Within EAM (force field), WCu3 [Fm-3m] ((001) biaxial strain, ε = -2.4%) is found to have an average volume per atom of 13.2 Å3/atom.
Within DFT (PBEsol), Be3Hg3SeTe5 [P3m1] (+2% uniaxial strain along [0001]) is found to have an average volume per atom of 27.3 Å3/atom.
CaMg2As2O8 [R-3] was studied in SevenNet-0 (machine-learned potential), where its average volume per atom equals 12.2 Å3/atom.
Within B3LYP, MgB2Te4 [I4/m] is found to have an average volume per atom of 28.9 Å3/atom.
Pb5C2Ge3 [R3m] was studied in DFT (PBEsol), where its average volume per atom equals 26.1 Å3/atom.
Within HSE06 hybrid DFT, Ag3CuSe2 [R32] (-1% biaxial strain in the (11-20) plane) is found to have an average volume per atom of 21.4 Å3/atom.
Within DFT (PBEsol), Y4SiSe3 [I4/mmm] is found to have an average volume per atom of 23.3 Å3/atom.
Within MS0, Ru5Pt2Si2Ge2 [P3m1] is found to have an average volume per atom of 14.5 Å3/atom.
Fe2CoGe [F-43m] was studied in SevenNet-0 (machine-learned potential), where its average volume per atom equals 11.8 Å3/atom.
Within DFT (PBEsol), TaW4V4 [I4/mmm] is found to have an average volume per atom of 14.6 Å3/atom.
monoclinic tetrathiafulvalene (C6H4S4) (pressure: 2 GPa) was studied in rVV10, where its average volume per atom equals 12.3 Å3/atom. When C6H4S4 (P21/c) at ambient pressure is measured, the volume is 13.85 Å³/atom (98 K, diffraction).
Within DFT (PBEsol), Au4Sn2BiSb [Fmmm] is found to have an average volume per atom of 23.2 Å3/atom.